| crystal | space group | system | method | remark | result | measured |
|---|---|---|---|---|---|---|
| tetragonal Si3GeSn2 | #119 | ε_biax = +2% in the (001) plane | HSE06 | - | calculated E_g^dir 0.580 eV | - |
| Pb3SnSe4 | R-3m | - | optB88-vdW | doubtful: it includes the strain energy of another functional's geometry | formation energy -0.6 eV/atom | - |
| CaPt3B | P4mm | on the lattice of LaPt3B | r2SCAN | - | basal-plane resistivity due to electron-phonon scattering at 300 K 18.29 μΩ-cm; phonon-limited electrical resistivity ρ_c at 300 K 17.54 μΩ-cm; electron-phonon interaction constant lambda 0.370; conduction-electron mean free path at 300 K 9.210 nm | - |
| orthorhombic ordered Ti0.5Hf0.5 | #51 | - | r2SCAN | doubtful: it relaxed to a cell whose proportions differ from the given one's by over 8% | DOS within ~0.2 eV of E_F 0.901 states/eV per atom; average Fermi velocity 3.101 10⁵ m/s; Drude ħω_p (rms average over x, y and z) 3.807 eV; direction-averaged ρλ 13.50 10⁻¹⁶ Ω m² | - |
| cubic SnS2 | #227 | [001], [110] shear strain component = +1.8% | r2SCAN | without LO-TO splitting | highest-frequency Γ mode without LO–TO splitting 323 cm^-1 | unstrained SnS2 (P-3m1): highest zone-centre phonon = 339 cm⁻¹ (single crystal, room-temperature far-infrared reflectivity) |
| tetragonal ordered RhIn0.2Al0.8 | #123 | - | r2SCAN | - | DOS within ~0.2 eV of E_F 0.263 states/eV per atom | - |
| tetragonal AgCdSn | #107 | - | PBEsol | - | wavenumber of the lowest-lying optical phonon at the Brillouin zone centre (negative if imaginary) 40.07 cm^-1 | - |
| orthorhombic Li2GeSSe2 | #36 | - | PBEsol | - | Debye temperature from elastic constants 218.0 K | - |
| cubic LiYPdPb | #216 | - | BEEF-vdW | - | wavenumber of the lowest-lying optical phonon at the Brillouin zone centre (negative if imaginary) 90.72 cm^-1 | - |
| trigonal V2Ni | #164 | - | HSE06 | - | DOS within ~0.2 eV of E_F 0.677 states/eV per atom; Voigt–Reuss–Hill shear modulus 50.35 GPa; Hill Young's modulus E_H 140.0 GPa; C11 300.5 GPa; C12 197.2 GPa; C13 147.3 GPa | - |
| trigonal Fe2Si | #164 | ε_biax = -0.5% in the (0001) plane | PBEsol | - | lattice strain Δd/d_0 of the (0001) planes 0.320 % | - |
| tetragonal Sr2Fe2OS2Cl2 | #139 | - | MACE-MPA-0 (machine-learned potential) | - | wavenumber of the lowest-lying optical phonon at the Brillouin zone centre (negative if imaginary) -65.77 cm^-1 | - |
| tetragonal Sr3Lu2O5Te | #123 | - | r2SCANh | - | photon energy at which the absorption coefficient reaches 10 μm⁻¹ 4.314 eV; reflectance R at λ = 589 nm 13.54 %; refractive index at 589 nm 2.165; optical extinction coefficient at a wavelength of 589 nm 0.000; refractive index at 193 nm 2.182; optical extinction coefficient at a wavelength of 193 nm 1.325 | - |
| cubic TiPtSi | #216 | at 6 GPa | PET-OMAD-S (machine-learned potential) | - | mean atomic volume 16 Å³/atom | - |
| In3Ga2Bi2 | C2/m | - | r2SCAN | doubtful: it relaxed to a cell whose proportions differ from the given one's by over 8% | compression modulus 34 GPa | - |
| CdAl2SeTe3 | P1 | +1.5% uniaxial strain along [010] | DD-RSH-CAM | - | calculated bandgap 2.7 eV | - |